First-principles data

HfO4V in Pmn21 by CHGNet 0.3.0 (machine-learned potential) -> shear modulus (VRH average) 29.63 GPa, VRH-averaged elastic modulus E 83.06 GPa, ΔE relative to I-4m2 -4.25 meV atom⁻¹, VRH Poisson's ratio 0.402, longitudinal sound speed in the polycrystalline material 5.373 km/s, polycrystalline transverse sound velocity 2.180 km/s
CaGe2 in P63mc by PBEsol -> shear modulus (VRH average) 34.38 GPa, VRH-averaged elastic modulus E 85.23 GPa, ΔE relative to R-3m 1.31 meV atom⁻¹, VRH Poisson's ratio 0.239, longitudinal sound speed in the polycrystalline material 4.742 km/s, polycrystalline transverse sound velocity 2.775 km/s
PdPtNi6 in P4/mmm by PET-OMat-S (machine-learned potential) -> shear modulus (VRH average) 84.40 GPa, VRH-averaged elastic modulus E 221.5 GPa, elastic stiffness c11 269.9 GPa, elastic stiffness c12 159.5 GPa, elastic stiffness c13 160.6 GPa, elastic stiffness c33 267.8 GPa
AlCaLaO6Ti in F-43m by PBEsol -> shear modulus (VRH average) 119.5 GPa, VRH-averaged elastic modulus E 298.4 GPa, elastic stiffness c11 347.2 GPa, elastic stiffness c12 122.8 GPa, elastic stiffness c44 124.6 GPa
Au4AgPdSn6 in P3m1 by PET-OMat-S (machine-learned potential) -> shear modulus (VRH average) 15.81 GPa, VRH-averaged elastic modulus E 44.04 GPa, elastic stiffness c11 81.13 GPa, elastic stiffness c12 65.34 GPa, elastic stiffness c13 52.07 GPa, elastic stiffness c33 119.9 GPa
ordered AlTe0.25Se0.5S0.25 in P3m1 by r2SCAN+rVV10 -> shear modulus (VRH average) 18.26 GPa, VRH-averaged elastic modulus E 45.58 GPa, elastic stiffness c11 97.34 GPa, elastic stiffness c12 26.49 GPa, elastic stiffness c13 9.41 GPa
alpha-germanium by PET-MAD-S 1.6 (machine-learned potential) -> shear modulus (VRH average) 35.94 GPa, VRH-averaged elastic modulus E 89.88 GPa, total energy per atom referenced to the hexagonal diamond (lonsdaleite) phase -18.26 meV atom⁻¹, VRH Poisson's ratio 0.250, empirical-model Hv 5.427 GPa, longitudinal sound speed in the polycrystalline material 4.538 km/s; vs measured: shear modulus = 54.6 GPa, Young's modulus = 131.1 GPa (298 K), Poisson's ratio = 0.28, Knoop hardness = 7.65 GPa, longitudinal speed of sound = 5.41 km/s
Cu5Pt in P-3m1 by EAM (force field) -> shear modulus (VRH average) 41.33 GPa, VRH-averaged elastic modulus E 112.7 GPa, elastic stiffness c11 210.2 GPa, elastic stiffness c12 111.6 GPa, elastic stiffness c13 89.98 GPa, elastic stiffness c33 236.7 GPa
CaZnO2 in P3m1 by PBEsol -> shear modulus (VRH average) 23.27 GPa, VRH-averaged elastic modulus E 64.82 GPa, elastic stiffness c11 136.5 GPa, elastic stiffness c12 80.76 GPa, elastic stiffness c13 85.27 GPa
CV2 in P-3m1 by PET-MAD-S 1.6 (machine-learned potential) -> shear modulus (VRH average) 116.9 GPa, VRH-averaged elastic modulus E 296.6 GPa, elastic stiffness c11 459.9 GPa, elastic stiffness c12 87.54 GPa, elastic stiffness c13 93.24 GPa, elastic stiffness c33 450.9 GPa
NO2SrTa in C2/m by PET-MAD-S 1.6 (machine-learned potential) -> shear modulus (VRH average) 104.8 GPa, VRH-averaged elastic modulus E 259.3 GPa, VRH Poisson's ratio 0.237, longitudinal sound speed in the polycrystalline material 6.193 km/s, polycrystalline transverse sound velocity 3.637 km/s, Debye temperature Θ_D from the average sound velocity 508.1 K
Al5NiPt in R3m by PET-OMat-S (machine-learned potential) -> shear modulus (VRH average) 32.70 GPa, VRH-averaged elastic modulus E 89.09 GPa, elastic stiffness c11 140.5 GPa, elastic stiffness c12 80.22 GPa, elastic stiffness c13 87.58 GPa, elastic stiffness c33 190.5 GPa